With Boltzmann equation in PET-MAD, on a structure that the potential relaxed and DFT didn't, we obtain for rhombohedral Sc6WO12 in #148 (temperature: 300) a mean lattice thermal conductivity at 300 K by the Boltzmann equation in a learned potential of 2.53 W/(m K), a lattice thermal conductivity in its best direction at 300 K by the Boltzmann equation in a learned potential of 2.61 W/(m K), a lattice thermal conductivity in its worst direction at 300 K by the Boltzmann equation in a learned potential of 2.36 W/(m K), a ratio of the best direction's lattice thermal conductivity to the worst's at 300 K by the Boltzmann equation in a learned potential of 1.11, a mean lattice thermal conductivity with one isotope of each element at 300 K by the Boltzmann equation in a learned potential of 2.53 W/(m K) and a mean width of the phonons, as a share of their frequency, at 300 K by the Boltzmann equation in a learned potential of 3.42 %.

With r2SCAN, we obtain for rhombohedral BaNi3P7 in #160 a lowest optical vibration of 14 cm⁻¹, a highest vibration at Γ, without the longitudinal shift of 505 cm⁻¹ and a frequency of Ba in step with its own copies of 23 cm⁻¹.

With r2SCAN+U, we obtain for rhombohedral FeAl2(PO4)3 in #161 a net moment of 0.00 μB/atom.

Calculations on tiemannite (mercuric selenide) with r2SCAN yield a volume of 29.6 Å³/atom. Measurements on it find a volume of 28.07 Å³/atom (diffraction).

Calculations on tetragonal Cs4CdZnSn2 in #84 with r2SCAN+rVV10 yield a shear modulus of 4 GPa and a Young's modulus of 12 GPa.

With r2SCAN, we obtain for the (101) surface of NiPtS2 in Pmmm (no spin) an ionization energy of 5.55 eV.

With Boltzmann equation in the hybrid HSE06, we obtain for zircon-type scandium orthophosphate in #141 (temperature: 300) a mean lattice thermal conductivity at 300 K by the Boltzmann equation in HSE06 of 15.17 W/(m K), a lattice thermal conductivity in its worst direction at 300 K by the Boltzmann equation in HSE06 of 12.88 W/(m K), a ratio of the best direction's lattice thermal conductivity to the worst's at 300 K by the Boltzmann equation in HSE06 of 1.53, a mean width of the phonons, as a share of their frequency, at 300 K by the Boltzmann equation in HSE06 of 1.11 % and a share of the lattice thermal conductivity that is tunnelling between modes at 300 K by the Boltzmann equation in HSE06 of 4.07 %.

Calculations on ZnSiS3 in C2221 with HSE06 yield a calculated band gap of 4.16 eV.

Calculations on zinc silicate-II with G0W0 from r2SCAN, with spin-orbit coupling where it matters, averaged at 300 K, over all directions yield a mean hole mass by G0W0 of 4.52 mₑ.

With r2SCAN, we obtain for orthorhombic Mg2AlTaN4 in #31 a static permittivity of 9.1.

With r2SCAN, we obtain for the (101) surface of orthorhombic ReRuP in #62 a work function of 4.82 eV.

With HSE06, we obtain for cubic Ba4Zn4Sn18Ge in #217 a calculated least direct gap of 0.52 eV.